| crystal | lab value | functional | calculated electronic band gap [eV] |
|---|---|---|---|
| spinel magnesium chromite | MgCr2O4 (Fd-3m): band gap 3.1 eV (nanostructure) | r²SCAN+rVV10 | 2.78 |